We ran PBEsol+U on a sheet of CrSBr and found that its electron affinity is 5.9 eV.

When ordered Mg0.5Zn0.5Se (space group R-3m) (under an applied pressure of 1 GPa) is calculated with SCAN, the volume is 19 Å³/atom.

We ran GW (G0W0@PBEsol) on TiAsCl (space group P3m1) (+1% biaxial strain in (0001), no Poisson relaxation) and found that its computed band gap is 0.9 eV.

We ran PET-OMAD-S (machine-learned potential) on ZrSiO4 (space group C2) and found that its volume is 23 Å³/atom. Experimentally, ZrSiO4 (I41/amd) has a volume of 10.91 Å³/atom (diffraction).